compound; symmetry; case; functional; calculated energy gap [eV]; experiment
InAlO3; -; 2D sheet, two monolayers stacked with a 180° twist, oxygen above deeper-lying oxygen; optB88-vdW; 0.00; -
MgZnCd2Te4; Pmm2; 2 + 2 superlattice; HSE06@PBE; 1.96; -
RbNaH2O2; Pm; -; GW (G₀W₀@PBE); 5.25; -
Ga2TeSe; -; 2D sheet, bilayer, one layer rotated by 180°, Se directly above Ga; PBE+D3(BJ); 0.96; -
SrZn2N2; P-3m1; -; GGA-PBE; 0.49; band gap = 1.6 eV (powder)
Mo2S3Se; P3m1; -; rev-vdW-DF2; 0.66; Mo2S3Se (alloy, P63/mmc): optical gap = 1.79 eV (1 layer, photoluminescence)
InGaS2; -; sheet, two layers, parallel, S over Ga; PBE+D3; 1.45; -
In3As2P; P3m1; -; GGA-PBEsol; 0.00; In3As2P (alloy, F-43m): band gap = 0.7 eV (0 K, transmission edge and photoluminescence)
V2GaN; P63/mmc; -; SCAN; 0.00; -
Sb2SeTe2; -; 2D sheet; LDA; 0.79; -
Ge (germanium); -; -; PW91; 0.00; -
Sn2CSi; P-4m2; -; r²SCAN; 0.00; -
ScGaN2; P3m1; -; MS2; 2.29; -
ZrS2 (zirconium disulfide); -; 2D sheet, two monolayers stacked with a 180° twist, sulfur above deeper-lying sulfur; PBE+D3(BJ); 1.02; -
chalcopyrite magnesium germanium phosphide; -; -; r²SCAN; 1.74; MgGeP2 (sphalerite, F-43m): band gap = 2.0 eV
NbMoSe4; Cm; -; GFN1-xTB (tight binding); 0.00; -